[r²SCAN] L10 FePt in P4/mmm: electronic density of states near the Fermi level (within about 0.2 eV) = 0.568 states/eV per atom, mean magnitude of the group velocity on the Fermi surface = 5.864 10⁵ m/s, spin polarisation of the electronic states near the Fermi level = -49.00 %, highest spin magnetic moment among all atomic sites = 3.162 μ_B [experimental value: ordered moment = 2.8 μB (for Fe, by neutron diffraction, on a bulk sample)]
[r²SCAN] Re2S3Se, sheet (remark: doubtful: the cells may differ in a second way, such as a distortion that only some of them made, so their differences needn't come from the stated change): electronic density of states near the Fermi level (within about 0.2 eV) = 0.261 states/eV per atom
[WC] cubic Ru₂FeSi in #225: electronic density of states near the Fermi level (within about 0.2 eV) = 0.725 states/eV per atom, mean magnitude of the group velocity on the Fermi surface = 3.152 10⁵ m/s, spin polarisation of the electronic states near the Fermi level = 38.12 %, highest spin magnetic moment among all atomic sites = 2.847 μ_B [experimental value: ordered moment = 3.7 μB (Heusler, L21/B2, for Fe, 4.2 K)]
[LDA (VWN)] hcp Hf in P63/mmc: electronic density of states near the Fermi level (within about 0.2 eV) = 0.844 states/eV per atom